compound & space group & case & functional & result & lab value \\
\hline
MgZnBr$_{4}$ & - & nanosheet & DFT-PBEsol & lattice constant a 3.761 Å; lattice constant b 6.523 Å; mean distance to the nearest neighbour 2.619 Å; height between the outermost atoms 3.001 Å; mean distance from Br to its 3 nearest neighbours 2.634 Å & - \\
CaMgGe & F$\bar{4}$3m & - & DFT-PBE & lattice constant a 6.793 Å; density 2.903 g/cm³; mean distance to the nearest neighbour 2.941 Å; shortest distance between two atoms 2.941 Å & - \\
In$_{3}$AlP$_{2}$As$_{2}$ & Pmm2 & - & DFT-r2SCAN & lattice constant a 4.154 Å; lattice constant b 8.346 Å; lattice constant c 5.896 Å & - \\
ThPd$_{2}$Si$_{2}$ & I4/mmm & substitutional platinum impurity at the palladium site (PtPd), 1/10 substitution & DFT-r2SCAN & lattice constant a 4.220 Å; lattice constant c 10.02 Å; mean distance from the doped site to its 4 nearest neighbours 2.480 Å; change in volume per atom 0.032 % & - \\
Cd2TeS & P-4m2 & As substituting for S, 1 in 8 & DFT-PBE & lattice constant a 4.448 Å; lattice constant c 6.299 Å; mean distance from the doped site to its 4 nearest neighbours 2.638 Å; change in volume per atom 0.542 % & - \\
W2MoReS8 & Pmm2 & - & r2SCAN+rVV10 & lattice constant a 3.167 Å; lattice constant b 12.42 Å; lattice constant c 5.510 Å; density 6.944 g/cm³; mean distance to the nearest neighbour 2.396 Å; mean distance from W to its 6 nearest neighbours 2.409 Å & - \\
Ti$_{2}$ZrS$_{3}$Se$_{3}$ & P3m1 & - & rev-vdW-DF2 & lattice constant a 3.535 Å; lattice constant c 17.72 Å & - \\
zirconium mononitride & P6$_{3}$/mmc & +1.5% biaxial strain in the (0001) plane & DFT-PBEsol & lattice constant a 3.213 Å; lattice constant c 5.405 Å & - \\
MnPt2Ni9 & P2/m & - & DFT-PBEsol & lattice constant a 5.053 Å; lattice constant b 3.568 Å; lattice constant c 7.992 Å & - \\
TaSbO$_{5}$ & Amm2 & - & DFT-PBE & lattice constant a 3.867 Å; lattice constant b 3.893 Å; lattice constant c 13.15 Å & - \\
tantalum diselenide & - & nanosheet & DFT-PBE & lattice constant a 3.470 Å; mean distance to the nearest neighbour 2.614 Å; height between the outermost atoms 3.357 Å; mean distance from Se to its 3 nearest neighbours 2.614 Å & - \\
MgCdSTe & Cm & substitutional aluminum impurity at the cadmium site (AlCd), ε$_{biaxial}$ = -0.5%, strain plane (11$\bar{2}$0) in the ordered-cell basis, Al doping level 11.1% & DFT-PBE & lattice constant a 7.495 Å; lattice constant b 4.355 Å; lattice constant c 7.576 Å; mean distance from the doped site to its 4 nearest neighbours 2.543 Å; change in volume per atom -0.294 % & - \\
LaIrSi$_{3}$ & I4mm & - & DFT-PBEsol & lattice constant a 4.256 Å; lattice constant c 9.812 Å & a = 4.278, c = 9.831 Å (BaNiSn3-type tetragonal, 300 K, powder neutron diffraction) \\
GeSi$_{2}$N$_{4}$ & Imma & - & DFT-PBEsol & lattice constant a 5.583 Å; lattice constant b 5.603 Å; lattice constant c 7.913 Å; density 4.960 g/cm³; mean distance to the nearest neighbour 1.826 Å; mean distance from Ge to its 6 nearest neighbours 1.964 Å & - \\
ZrTiN2 & P4/mmm & - & DFT-PBEsol & lattice constant a 3.120 Å; lattice constant c 4.394 Å & - \\
InBSb$_{2}$ & P$\bar{4}$m2 & substitutional zinc impurity at the indium site (ZnIn), 25% Zn substitution & DFT-PBEsol & lattice constant a 3.965 Å; lattice constant c 6.222 Å; mean distance from the doped site to its 4 nearest neighbours 2.618 Å; change in volume per atom -3.730 % & - \\